Computed values

r2SCAN+rVV10+SOC predicts that orthorhombic W7Ag(010) surface in Cmmm, #65 (4.4 Å film) has an electronic density of states near the Fermi level (within about 0.2 eV) of 0.767 states/eV per atom. HSE06 predicts that a vanadium substitutional on Si in cubic NiSi2 in Fm-3m, #225 (6.25% V) has an electronic density of states near the Fermi level (within about 0.4 eV) of 0.307 states/eV per atom. r²SCAN predicts that tetragonal B2PAs(110) surface in I-42d, #122 (8.2 Å film) has an E_vac − E_CBM of 4.88 eV. r²SCAN gives a (001)-oriented slab of Rh4Pd (about 14 Å thick ({110} on the underlying cubic axes), with Pt for the outermost Rh) a computed Eg of 0.00 eV. r2SCAN+rVV10 predicts that monoclinic Cu2SnTe3 in Cm, #8 has an electronic density of states near the Fermi level (within about 0.4 eV) of 0.161 states/eV per atom. DSH predicts that K substituting for Sr in SrSc2O4 in Cmcm (1 in 6) has a computed maximum gap around the Fermi energy of 3.071 eV, a computed HOMO-LUMO energy gap ΔEHL of 1.619 eV, a M_tot per cell of 1 Bohr magnetons and a max. atomic spin moment ms of 0.518 Bohr magnetons. r2SCAN+D3(BJ)-ATM+SOC predicts that a neutral Ga-site vacancy (4-fold site) in rhombohedral Ga2B5P6Sb in R3m, #160 (42-atom cell, from the pure elements) (remark: doubtful: it includes the strain energy of another functional's geometry) has an energy of formation of 2.26 eV. PBEsol predicts that monoclinic Sb2OS2 in C2/m, #12 has a volume of 21.2 Å³/atom. Experiment gives Sb2OS2 (P-1) a volume of 22.01 Å³/atom (diffraction).